Benchmark for KBrO4 (Pnma)

Volume: calculated: HSE06 17.44 Å³/atom; r²SCAN 16.39 Å³/atom | expt.: 16.50 Å³/atom (diffraction)
Formation energy: calculated: HSE06 -0.325 eV/atom; r²SCAN -0.421 eV/atom | expt.: -287.9 kJ/mol, or -0.4973 eV/atom (formation enthalpy, 298 K); -68.8 kcal/mol, or -0.4972 eV/atom (formation enthalpy, 298 K); -287.4 kJ/mol, or -0.4965 eV/atom (formation enthalpy, 298 K); -288 kJ/mol, or -0.497 eV per atom (formation enthalpy, at 298 K)